Compound & Symmetry & System & Functional & Remark & Result & measured \\
\hline
La-Pd-Cd compound LaPdCd & P-62m & (10-10) face, film thickness 6.6 Å & DFT-HSE06 & - & electronic DOS in a window of about ±0.2 eV centered on the Fermi energy 0.616 states/eV per atom & - \\
Cd4HgO5 & I4/m & - & r2SCAN+rVV10 & - & computed Eg 0.00 eV & - \\
Sc4Ag2ZnAl & R-3m & - & DFT-r2SCAN & - & unit-cell parameter a 4.806 Å; c lattice constant 23.50 Å & - \\
Ba3Mg6Pt3AgAu2 & Fmm2 & - & DFT-r2SCAN & - & enthalpy of formation -0.67 eV per atom & - \\
Ta5Te2 (tantalum telluride) & I4/mmm & free-standing 2D crystal, 1L & r2SCAN+D3(BJ) & - & computed Eg 0.00 eV & - \\
ordered ZrS1.5Te0.5 & C2/m & - & rVV10 & - & electronic DOS in a window of about ±0.4 eV centered on the Fermi energy 0.230 states/eV per atom & - \\
La-Co compound LaCo2 & Fd-3m & aluminum at the cobalt position, substituted fraction x = 1/16 & DFT-PBEsol & - & unit-cell parameter a 7.192 Å; average distance from the dopant site to its 6 nearest neighbors 2.527 Å; ΔV/V (per-atom volumes) 1.925 % & - \\
Ru2IrO6 (ruthenium iridium oxide) & P-3m1 & - & SevenNet-l3i5 (machine-learned potential) & - & Voigt–Reuss–Hill shear modulus 86.34 GPa; E_Hill 234.3 GPa; elastic stiffness c11 393.4 GPa; elastic stiffness c12 216.8 GPa; elastic stiffness c13 225.0 GPa; elastic stiffness c33 340.3 GPa & - \\
Zr-Pd-Cu compound ZrPd2Cu & I4/mmm & - & EAM (force field) & doubtful: it relaxed to a cell whose proportions differ from the given one's by over 8%; without LO-TO splitting & top zone-centre optical mode 227 cm-1 & - \\
ScInGa2O6 (scandium indium gallium oxide) & Cm & - & DD-r2SCANH & - & computed widest DOS gap near the Fermi level EF 4.921 eV; computed energy of the lowest unoccupied state relative to the highest occupied state 4.921 eV & - \\
InGeO3 & P-31m & - & DFT-r2SCAN & - & effective mass of electrons 0.25 m_e & - \\
Y-Ag-Cu-In compound YAgCuIn & F-43m & (110) face, film thickness 7.1 Å & DFT-r2SCAN & - & computed Eg 0.00 eV & - \\
Cu3AsS4 & P-43m & - & DFT (LDA) & - & electronic DOS in a window of about ±0.4 eV centered on the Fermi energy 0.407 states/eV per atom & - \\
arsenopyrite-type iridium pernitride & - & - & DFT-PBEsol & - & mean atomic volume 9.1 Å³/atom & - \\
Ti4NbNi3Ge4 (titanium niobium nickel germanide) & Pm & gold at the nickel position (3-fold site), substituted fraction x = 1/6 & WC & doubtful: it includes the strain energy of another functional's geometry & substitution energy E_sub 0.61 eV & - \\
LaNdNi4Ge2Sb2 & Imma & - & DFT-PBEsol & - & magnetic moment per atom 0.33 μB per atom & - \\
ordered Mg0.125Zn0.875O & Cm & neutral missing zinc atom (site 6 of 7), 32-atom host supercell & RS-DDH & doubtful: the moment doesn't fit the electron count, so bands are partly filled on this k-mesh & computed widest DOS gap near the Fermi level EF 1.522 eV; computed energy of the lowest unoccupied state relative to the highest occupied state 0.000 eV; net spin magnetisation per cell 1 μB; largest atomic spin magnetic moment 0.493 μB & - \\
iridium(311) surface & - & film thickness 3.5 Å & MEAM (force field) & - & surface energy 3.03 J m-2 & - \\
Co-Pt compound CoPt3 & Pmmm & - & DFT (LDA) & - & electronic DOS in a window of about ±0.2 eV centered on the Fermi energy 1.334 states/eV per atom; average Fermi velocity 3.083 10⁵ m/s; spin polarization near the Fermi level -18.81 %; largest atomic spin magnetic moment 1.882 μB & CoPt3 (L1_2 ordered, Pm-3m): ordered moment 1.64 μB (for Co, bulk, chemically ordered, polarized neutron scattering) \\
β-tellurium trioxide & - & lithium at the tellurium position, substituted fraction x = 1/8 & HSE12s & - & computed energy of the lowest unoccupied state relative to the highest occupied state 0.595 eV; net spin magnetisation per cell 5 μB; largest atomic spin magnetic moment 0.674 μB & - \\
ordered In0.6Al0.4P & Cm & - & GW (G0W0@HSE06) & - & computed widest DOS gap near the Fermi level EF 2.280 eV; computed energy of the lowest unoccupied state relative to the highest occupied state 2.280 eV & In0.6Al0.4P (alloy, P63mc): band gap 2.23 eV (nanostructure, 300 K, photoluminescence) \\
Cd3HgS4 & Amm2 & - & CAM-B3LYP & doubtful: it includes the strain energy of another functional's geometry & mixing enthalpy with respect to P42/mnm HgS and P42/mnm CdS 1.595 meV per atom & - \\
Sr3SeTe2 & Immm & (001) surface, 20.6 Å film & optB88-vdW & - & computed direct gap Eg,dir 1.700 eV & - \\
Mn-Fe-Co-Pd compound MnFeCoPd8 & Cm & - & DFT-r2SCAN & - & computed Eg 0.00 eV & - \\
BaIrRhB2 (barium iridium rhodium boride) & I-4m2 & (100) face, film thickness 5.8 Å & SevenNet-l3i5 (machine-learned potential) & - & surface energy 1.32 J m-2 & - \\
Mo2ReS5Te & Cm & sheet, 2 layers & rVV10 & - & electronic DOS in a window of about ±0.2 eV centered on the Fermi energy 0.456 states/eV per atom & - \\
Mg-Cu-Zn compound MgCu3Zn2 & - & (10-10)-cut slab, thickness ≈ 11 Å, Pt substituted for the outermost Cu & SG4 & - & work function 4.40 eV & - \\
MoSi2-type Ti2Pd & - & rhodium at the palladium position, substituted fraction x = 1/9 & DFT-PBEsol & - & electronic DOS in a window of about ±0.4 eV centered on the Fermi energy 0.752 states/eV per atom & - \\
Ag5Bi2O6 (silver bismuth oxide) & P-31m & copper at the silver position (3-fold site), substituted fraction x = 1/15 & DFT-PBEsol & doubtful & substitution energy E_sub -0.27 eV & - \\
NaBa4CuC2O10 & I-42m & neutral Ba vacancy, 36-atom cell & DFT-HSE06 & - & mean radial shift ⟨Δr⟩ of the defect's first neighbours (negative if inward) 0.235 Å; largest displacement magnitude among host-lattice atoms 0.442 Å & - \\
Au-Cu-Sn compound Au3CuSn4 & P-3m1 & - & DFT-HSE06 & - & electronic DOS in a window of about ±0.4 eV centered on the Fermi energy 0.307 states/eV per atom & - \\
TaNbN2 & Imm2 & - & DFT-PBEsol & - & mean atomic volume 10.7 Å³/atom & - \\